GaAl2 (space group P-3m1) by DFT-PBE => average volume per atom 17 Å³/atom
titania (TiO2) (space group P3_121) by SevenNet-l3i5+D3(BJ) (machine-learned potential) => average volume per atom 17 Å³/atom [observed: TiO2 (P42/mnm): volume = 10.39 Å³/atom (300 K, diffraction)]
Ge1 N4 Si2 Zn1 (space group I-4), -1% uniaxial strain along [001] by optB88-vdW => calculated bandgap energy 0.0 eV
S3 Se3 Ti2 Zr1 (space group P3m1), +1.5% uniaxial strain along [1-100] by DFT (LDA) (remark: doubtful) => D(E) averaged from about 0.2 eV below to about 0.2 eV above EF 0.235 states/eV per atom
Br1 F6 K2 Te1 (space group Fm-3m) by MACE-MPA-0 (machine-learned potential) => average volume per atom 23 Å³/atom
wurtzite ZnS (space group P63mc), -0.75% biaxial strain in the (10-10) plane by HSE06@PBE => calculated smallest valence-to-conduction band gap at the same k-point 3.499 eV [observed: unstrained ZnS (2H, P63mc): band gap = 3.91 eV (2 K, gap at Gamma)]
Pb2 Se1 Te1 (space group R-3m), at 2 GPa by PBE0@PBE => calculated smallest valence-to-conduction band gap at the same k-point 1.199 eV [observed: PbSe0.5Te0.5 (alloy, Fm-3m) at ambient pressure: band gap = 0.3 eV (300 K, optical gap)]
Al1 Fe1 La2 O6 (space group P4/mmm) by DFT (LDA) (remark: doubtful) => maximum site-projected spin moment 2.188 μB
zinc thiogallate (ZnGa2S4) (space group C2) by DFT-PBEsol => calculated bandgap energy 2.3 eV
chromium(III) bromide (CrBr3) (space group R-3) by optB86b-vdW => maximum site-projected spin moment 2.994 μB [observed: ordered moment = 2.74 μB (rhombohedral layered, for Cr, 6 K, neutron powder diffraction)]
Al4 As2 P1 Sb1 (space group Pm) by DFT-r2SCAN (remark: without LO-TO splitting) => highest-frequency Γ mode without LO–TO splitting 409 cm⁻¹
alpha-silicon nitride (space group P31c), +2.4% uniaxial strain along [0001], other dimensions held by DFT-PBE => effective mass of electrons 0.41 m_0 [observed: Si3N4 (amorphous): electron mass = 0.5 m_e (film, approximate value)]
ε-tantalum mononitride (space group P-62m) by DFT-r2SCAN => D(E) averaged from about 0.2 eV below to about 0.2 eV above EF 0.085 states/eV per atom, Hill shear modulus 198.0 GPa, Hill Young's modulus EH 494.2 GPa, elastic tensor component C11 563.6 GPa, elastic tensor component C12 218.2 GPa, elastic tensor component C13 171.2 GPa [observed: Young's modulus = 575.65 GPa (ε, 293 K)]
Bi2 Cl8 Hg3 S2 (space group C2/m) by LDA (VWN) => calculated bandgap energy 2.8 eV [observed: band gap = 3.26 eV (optical measurement)]
Hf1 Mo1 N2 (space group Imm2) by DFT-PBE => formation enthalpy -0.9 eV/atom
Cu1 Li3 (space group Pm-3m) by WC => lowest optical phonon frequency at Γ (imaginary shown as negative) 190.1 cm⁻¹